Calculated properties

r2SCAN meta-GGA run on Hg (mercury) (space group P6/mmm, No. 191), +1.6% [0001] uniaxial strain finished: volume = 27.7 Å³/atom [measured: unstrained Hg (P21/c): volume = 45.13 Å³/atom (diffraction)]
DFT (PBE) run on Ca1 O4 Ti2 (space group Cmcm, No. 63), +1.6% [010] uniaxial strain finished: volume = 11.0 Å³/atom [measured: unstrained Ca1 O4 Ti2 (Cmcm): volume = 10.87 Å³/atom (diffraction)]
DFT (PBE) run on PbNaO2 (space group P4/mmm) finished: volume = 14.3 Å³/atom
PET-MAD-S 1.6 (machine-learned potential) run on GaAl3O6 (space group R3), +0.75% biaxial strain in the (11-20) plane finished: volume = 8.9 Å³/atom